Calculated properties

According to rev-vdW-DF2, SnZr₂Se₆ (P-31m, trigonal) has a volume of 25.7 Å³ per atom. According to PET-OMAD-S+D3(BJ) (machine-learned potential), body-centered cubic SF₆ (at 2 GPa) has a volume of 12.6 Å³ per atom. In the lab, SF6 (C2/m) at ambient pressure shows a volume of 12.64 Å³/atom (diffraction). At the vdW-DF-cx level, CrGeAl₂ (I4/mmm, tetragonal) shows a net moment of 0.00 μB per atom. According to r²SCAN+D3(BJ), tetragonal CHN has a mean electron mass of 1.01 electron masses. According to PET-OMat-S (machine-learned potential), NaHg2AlS4 (I-42m) has an elastic constant C44 of 21.37 GPa, a Poisson's ratio (Hill average) of 0.365, a longitudinal speed of sound in a polycrystal of 3.605 km/s, a transverse speed of sound in a polycrystal of 1.660 km/s and an elastic Debye temperature of 190.3 K. At the r²SCAN level, Bi₂O₃ (P-42₁c, tetragonal) shows a shear modulus (Hill average) of 30.05 GPa, a Young's modulus (Hill average) of 70.18 GPa, an elastic constant C11 of 70.63 GPa, an elastic constant C12 of 21.19 GPa and an elastic constant C13 of 13.80 GPa. In experiments on Bi2O3 (β (tetragonal)), the Young's modulus is 90 GPa (490 nm film on fused quartz, (021) oriented, nanoindentation). According to r²SCAN, NiGe₂ (I4/mmm, tetragonal) has an energy of formation of 0.27 eV per atom. According to LDA, a sheet of SnZrSSe₃ (uniaxial strain of -1% in the sheet plane, transverse to the shortest primitive vector) (remark: doubtful) has a work function of 5.98 eV. At the PBEsol+DMFT level, MnRuIrMgC (Pmmm, orthorhombic) (remark: not the ground state) shows a largest lasting moment of a d shell in the paramagnet of 3.055 μB and a largest instantaneous moment of a d shell of 3.310 μB. At the EAM (force field) level, Cu₇Ag (Fm-3m, cubic) shows a lowest optical phonon at the zone centre (negative if imaginary) of 56.39 cm⁻¹. At the HSE06 level, Li₃Ge (Fm-3m, cubic) shows a density of states within about 0.2 eV of the Fermi level of 0.288 states/eV per atom and a mean Fermi velocity of 8.772 10⁵ m/s. According to HSE12, C₁₀H₁₄O₄Pt (P-1, triclinic) (at 1.5 GPa) has a calculated band gap of 3.93 eV. At the LAK level, C₆H₈Cl₂N₂Pt (P2/c, monoclinic) (remark: doubtful: it includes the strain energy of another functional's geometry) shows an energy of formation of -0.32 eV per atom. According to r²SCAN, MnAgS₂ (P6₃/mmc, hexagonal) (constrained to the AgNiS₂ lattice) has a calculated band gap of 0.00 eV. At the PBEsol level, ZnSr₄O₅ (I4, tetragonal) shows an energy of formation of -2.42 eV per atom. At the PBEsol level, TaTl₂CsSe₄ (I-42m, tetragonal) shows a lowest optical phonon at the zone centre (negative if imaginary) of 20.69 cm⁻¹. According to MACE-MPA-0 (machine-learned potential), BiIn₂SbO₈ (Immm, orthorhombic) has a bulk modulus of 143 GPa. According to HSE06, PtNiNb₅Ti (Pmm2, orthorhombic) has an energy of formation of -0.33 eV per atom. According to r²SCAN, Ni₂PdSc₃ (P4/mmm, tetragonal) has an energy of formation of -0.63 eV per atom. According to r²SCAN, PbAlAgO₄ (I-4, tetragonal) has an energy of formation of -1.45 eV per atom. According to PBEsol, Co2Si-type Sr₂Ge (constrained to the Sr₂Si lattice) (remark: doubtful: the gap is so narrow that the bands may be inverted) has a hole mass (harmonic mean over directions) of 0.187 m_e. At the r²SCAN level, CuPd₅ (P4/mmm, tetragonal) shows a volume of 14.4 Å³ per atom. According to WC, BaV2SnO6 (P4/mmm) has a density of states within about 0.2 eV of the Fermi level of 0.348 states/eV per atom, a spin polarisation near the Fermi level of 16.30 % and a largest spin moment on one atom of 0.375 μB. According to PBEsol, Ni₄ZrS₄ (I-42m, tetragonal) has an energy of formation of -0.55 eV per atom. At the r²SCAN level, rutile WO₂ (under biaxial strain of -0.5% in the (100) plane) shows a lattice constant c of 2.672 Å, a density of 10.81 g/cm³, a mean distance to the nearest neighbour of 1.968 Å, a shortest distance from W to its first shell of neighbours of 1.968 Å, a longest distance from W to its first shell of neighbours of 2.049 Å and a strain normal to the (100) plane of 0.554 %. As measured, unstrained WO2 (P21/c) has a density of 11 g/cm³. At the PBEsol level, FeCoPtNi (Pmmm) (+1% biaxial strain in the (001) plane, other dimensions held) shows a net moment of 1.40 μB per atom. Measurements on unstrained Fe0.25Co0.25Ni0.25Pt0.25 (alloy, Fm-3m) find a saturation moment per atom of 1.464 μB (magnetization isotherm at 50 K). According to HISS, Ga4AlInN6 (Cmmm) (+0.8% uniaxial strain along [001]) has a calculated band gap of 2.09 eV. According to PBEsol, Cd₂AgCe (Fm-3m, cubic) has a volume of 22.1 Å³ per atom. According to PBEsol, pyrite-type PtP2 (Pa-3) has a hole mass (harmonic mean over directions) of 0.222 m_e, a shear modulus (Hill average) of 124.9 GPa, a Young's modulus (Hill average) of 309.4 GPa, an elastic constant C11 of 430.6 GPa and an elastic constant C12 of 79.90 GPa. At the optB86b-vdW level, Zn₁₇Y₂ (R-3m, rhombohedral) shows a volume of 15.6 Å³ per atom. As measured, Zn17Y2 (R-3m) has a volume of 16.07 Å³/atom (diffraction). According to r²SCAN, ThK₄Se₄ (C2/m, monoclinic) (remark: doubtful) has a hole mass (harmonic mean over directions) of 1.547 m_e. At the r²SCAN level, AlGa₃Ta₄ (Pmm2, orthorhombic) shows an energy of formation of -0.26 eV per atom.